With DFT (PBEsol), we obtain for FeMnO6Sr2 (P4/mmm) (biaxial ε∥ = -0.75%, (001) plane) an average volume per atom of 11 Å3/atom.
Calculations on MoS8W3 (Imm2) (+2.25% shear deformation between [100] and [010]) with GFN1-xTB (tight binding) (remark: doubtful) yield an electron band mass of 0.88 m_e.
Calculations on CdS3Se3Zn5 (Cm) with PET-OMat-S (machine-learned potential) (remark: without LO-TO splitting) yield a highest optical phonon frequency at Γ of 298 1/cm.
With PBE0@PBE, we obtain for AlGa3O6 (R3) (+3% biaxial strain parallel to (0001), zero out-of-plane strain) a calculated VBM–CBM gap of 4.6 eV. As measured, Al0.5Ga1.5O3 (alloy, monoclinic beta, C2/m) has a band gap of 5.15 eV (film, XPS energy loss onset).
With PET-MAD-S 1.6 (machine-learned potential), we obtain for HfN5Nb2Ti2 (R-3m) ([11-20] axis strained uniaxially by -2.4%) an average volume per atom of 10 Å3/atom.
With MACE-MPA-0 (machine-learned potential), we obtain for AsGaInN (Pm) an elastic Debye temperature θD of 271.0 K.
With DFT (PBE), we obtain for PbSiGe2 (P3m1) (+3% biaxial strain in the (0001) plane) a calculated VBM–CBM gap of 0.0 eV.
Calculations on ScCl3 (R-3) (+3% biaxial strain in the (0001) plane) with PBE+D3(BJ) (remark: doubtful) yield an electron band mass of 5.61 m_e.
Calculations on Hg2O7Pt2 (Fd-3m) ([001] axis strained uniaxially by +2%) with DFT (PBE) yield an energy difference ΔE with respect to the unstrained lattice of 2.524 meV atom⁻¹ and a uniaxial stress (tension positive) of 3.364 GPa.
Calculations on Al4AsP2Sb (Cm) with DFT (PBEsol) yield an incompressibility of 73 GPa.
With DFT (PBE), we obtain for La3Ti2AlO9 (P-3m1) an average volume per atom of 12 Å3/atom.
With HSE06@PBE, we obtain for cadmium telluride (+3% shear deformation between [110] and [001]) a calculated VBM–CBM gap of 1.4 eV. Experimentally, unstrained CdTe (sphalerite, F-43m) has a band gap of 1.5 eV (at Γ).
Calculations on As3Nb4P (C2) (biaxial ε∥ = -1.6%, (010) plane) with r2SCAN meta-GGA yield a unit-cell edge length a of 4.770 angstrom, a length of lattice vector b of 11.85 angstrom, a c lattice constant of 4.772 angstrom, a mass density of 7.722 g/cc, an average nearest-neighbor distance of 2.569 angstrom and a minimum first-shell distance around Nb of 2.557 angstrom.
Calculations on thortveitite-type scandium disilicate (biaxial ε∥ = +1%, (001) plane) with PET-OMat-S+D3(BJ) (machine-learned potential) yield an average volume per atom of 12 Å3/atom. In the lab, unstrained Sc2Si2O7 (C2/m) shows a volume of 11.47 Å³/atom (diffraction).
Calculations on CGe2Si (P3m1) (+3% biaxial strain parallel to (0001), zero out-of-plane strain) with PET-MAD-S 1.6 (machine-learned potential) yield an energy difference ΔE with respect to the unstrained lattice of 20.02 meV atom⁻¹ and an avg. in-plane stress (+ = tension) of 6.068 GPa.
With MACE-MPA-0 (machine-learned potential), we obtain for Fe14CoNi (Cmmm) (-1% biaxial strain in the (001) plane) an average volume per atom of 12 Å3/atom.